DFT results

Task: estimate the DFT-PBEsol result for CGa3N3Si (No. 6).
Answer: average volume per atom 11.0 A^3/atom

Task: estimate the vdW-DF result for C3Si2Zr (No. 44).
Answer: average volume per atom 12.7 A^3/atom

Q: What does DFT-r2SCAN give for Y2PdAg (P4/mmm)?
A: The average volume per atom is 22.6 A^3/atom.

Q: What does DFT-r2SCAN give for GaAl3As3Sb (Cm) (-1.5% biaxial strain in the (100) plane)?
A: The average volume per atom is 23.8 A^3/atom.

Task: estimate the HISS+SOC result for Pb3S2Se4Sn3 (No. 164) (+2.25% axial strain in the [1-100] direction).
Answer: average volume per atom 27.1 A^3/atom

Q: What does DFT-r2SCAN give for IrRhRuTa (No. 47)?
A: The average volume per atom is 14.6 A^3/atom.

Task: estimate the r²SCAN-L result for CsRb3Te2 (P-4m2).
Answer: average volume per atom 53.1 A^3/atom

Q: What does TM give for IrGe (P213) (remark: doubtful: the cell isn't fully relaxed)?
A: The average volume per atom is 14.3 A^3/atom.
Experimentally, IrGe (Pnma) has a volume of 15.37 Å³/atom (diffraction).

Task: estimate the Stillinger-Weber (force field) result for ordered Cd0.4Zn0.6S0.4Se0.6 (No. 160).
Answer: average volume per atom 23.5 A^3/atom

Task: estimate the SOGGA result for CdTi3Zn2 (No. 65).
Answer: average volume per atom 15.8 A^3/atom

Task: estimate the DFT-r2SCAN result for CoO2Pd delafossite (at a pressure of 5 GPa).
Answer: average volume per atom 10.0 A^3/atom

Q: What does TM give for half-Heusler NbIrGe (F-43m) (-1.5% uniaxial strain along [111])?
A: The average volume per atom is 17.6 A^3/atom.
When unstrained NbIrGe (Pnma) is measured, the volume is 15.52 Å³/atom (diffraction).

Q: What does DFT-r2SCAN give for AuCa2Sb (No. 225)?
A: The average volume per atom is 26.3 A^3/atom.

Task: estimate the rVV10 result for tantalum(IV) fluoride (No. 69) (remark: doubtful: it relaxed to a cell whose proportions differ from the given one's by over 8%).
Answer: average volume per atom 13.3 A^3/atom

Q: What does DFT (LDA) give for Mg2SSe2Zn (No. 44)?
A: The average volume per atom is 23.4 A^3/atom.

Q: What does optB88-vdW give for Au4ScSn (No. 216)?
A: The average volume per atom is 20.7 A^3/atom.